Task: estimate the DFT (r2SCAN) result for Sm2PdGa3 [Cm].
Answer: shear modulus 46 GPa and Young's modulus E 116 GPa

Task: estimate the DFT (r2SCAN) result for NaBr (sodium bromide) [P6₃/mmc].
Answer: shear modulus 4 GPa and Young's modulus E 12 GPa
Experimentally, NaBr (Fm-3m) has a shear modulus of 11.6 GPa. Experimentally, NaBr (NaCl structure, Fm-3m) has a Young's modulus of 29.26 GPa (polycrystal, 298 K, Voigt-Reuss-Hill average of single-crystal constants, from single-crystal elastic constants).

Q: What does DFT (r2SCAN) give for Zr₄CuO₂ [P6₃/mmc]?
A: The shear modulus is 67 GPa and the Young's modulus E is 177 GPa.

Task: estimate the DFT (r2SCAN) result for Fe₂Pt₅ [C2/c].
Answer: shear modulus 68 GPa and Young's modulus E 185 GPa

Task: estimate the DFT (r2SCAN) result for CaBiVO₅ [Pbca].
Answer: shear modulus 38 GPa and Young's modulus E 98 GPa

Q: What does DFT (r2SCAN) give for Fe₃Co₄ [I4/mmm]?
A: The shear modulus is 96 GPa and the Young's modulus E is 248 GPa.

Task: estimate the DFT (r2SCAN) result for LiSi (lithium monosilicide) [I4₁/a].
Answer: shear modulus 41 GPa and Young's modulus E 98 GPa

Task: estimate the DFT (PBEsol) result for Sc₄C₂As [Cmcm].
Answer: shear modulus 76 GPa and Young's modulus E 189 GPa